Computed values

B2 HgLi was studied in PET-OMAD-S (machine-learned potential), where its compression modulus equals 38 GPa. rock-salt rubidium iodide (Fm-3m, no. 225) was studied in GGA-PBEsol, where its compression modulus equals 11 GPa. In experiments on it, the bulk modulus is 10.6 GPa (300 K). zinc-blende CdS (F-43m) was studied in PET-OMAD-S (machine-learned potential), where its compression modulus equals 60 GPa. Experiment gives CdS (P63mc) a bulk modulus of 64.3 GPa. Al3CuNi (P3m1, no. 156) was studied in EAM (force field), where its compression modulus equals 88 GPa. B2 IrY (Pm-3m, no. 221) was studied in GGA-PBEsol, where its compression modulus equals 144 GPa. hexagonal vanadium diboride was studied in GGA-PBEsol, where its compression modulus equals 300 GPa. In the lab, it shows a bulk modulus of 322 GPa. Within PET-OMat-S+D3(BJ) (machine-learned potential), Sc4C3 (R-3m, no. 166) is found to have a compression modulus of 121 GPa. Experimentally, Sc4C3 (I-43d) has a bulk modulus of 157 GPa. Within GGA-PBEsol, AlWTiC (P-6m2, no. 187) is found to have a compression modulus of 187 GPa. Within GGA-PBEsol, TiSiCN (P4/mmm) is found to have a compression modulus of 228 GPa. Within GGA-PBE, tungsten (W) (Im-3m, no. 229) is found to have a compression modulus of 313 GPa. Experiment gives W (Im-3m) a bulk modulus of 310 GPa (bcc, 298 K). Within GGA-PBEsol, cubic diamond (carbon) (P = 8 GPa) is found to have a compression modulus of 480 GPa. In the lab, C (cubic, Fd-3m) at ambient pressure shows a bulk modulus of 442 GPa (298 K). L12 Ni3Ge was studied in GGA-PBEsol, where its compression modulus equals 217 GPa. Within GGA-PBEsol, L12 Pd3Y (Pm-3m, no. 221) is found to have a compression modulus of 147 GPa. rock-salt zirconium carbide (Fm-3m, no. 225) (P = 4 GPa) was studied in GGA-PBEsol, where its compression modulus equals 252 GPa. In experiments on ZrC (Fm-3m) at ambient pressure, the bulk modulus is 220 GPa (single crystal, 298 K). Within GGA-PBEsol, 3C-SiC (F-43m) is found to have a compression modulus of 221 GPa. Experiment gives it a bulk modulus of 224 GPa (β (cubic)). rock-salt scandium monoselenide (Fm-3m, no. 225) was studied in GGA-PBEsol, where its compression modulus equals 92 GPa. BeMgSe2 (P3m1, no. 156) was studied in GGA-PBEsol, where its compression modulus equals 58 GPa. Within GGA-PBEsol, Pt5AlP (P4/mmm) is found to have a compression modulus of 250 GPa. Within GGA-PBEsol, SrGaSnH (P3m1) is found to have a compression modulus of 44 GPa. Within r²SCAN, HfZr3 (Pm-3m, no. 221) is found to have a compression modulus of 93 GPa. osmium (Os) (P63/mmc, no. 194) was studied in PET-OMAD-S (machine-learned potential), where its compression modulus equals 384 GPa. When it is measured, the bulk modulus is 426 GPa. Within EAM (force field), AgTa2 (P-3m1, no. 164) (remark: doubtful: it relaxed to a cell whose proportions differ from the given one's by over 8%) is found to have a compression modulus of 163 GPa. Within GGA-PBEsol, alpha-Ti (P63/mmc) (at 15 GPa) is found to have a compression modulus of 168 GPa. Experimentally, Ti (α (hcp), P63/mmc) at ambient pressure has a bulk modulus of 108.4 GPa (293 K). Within GGA-PBEsol, dolomite MgCaC2O6 is found to have a compression modulus of 97 GPa. Measurements on it find a bulk modulus of 94.9 GPa (dolomite, single crystal, 298 K, adiabatic). Within PET-OMAD-S (machine-learned potential), scandium bismuthide (ScBi) (Fm-3m, no. 225) (at the lattice parameters of ScSb) is found to have a compression modulus of 83 GPa. Within GGA-PBEsol, GaInN2 (P-4m2, no. 115) is found to have a compression modulus of 158 GPa. Within GGA-PBEsol, In2Au (Fm-3m, no. 225) is found to have a compression modulus of 70 GPa. Within GGA-PBEsol, V3S2 (R32) is found to have a compression modulus of 167 GPa. Within PET-OMAD-S (machine-learned potential), wurtzite beryllium oxide (P = 6 GPa) is found to have a compression modulus of 236 GPa. In experiments on BeO (P63mc) at ambient pressure, the bulk modulus is 240 GPa. cubic zinc selenide (-0.8% isotropic strain within the (001) plane) was studied in GGA-PBEsol, where its compression modulus equals 68 GPa. In experiments on unstrained ZnSe (F-43m), the bulk modulus is 62.4 GPa. Within PET-OMAD-S+D3(BJ) (machine-learned potential), Al2InAs2Sb (I-4m2, no. 119) is found to have a compression modulus of 61 GPa. Zn4TeSe3 (P-43m, no. 215) was studied in GGA-PBEsol, where its compression modulus equals 61 GPa.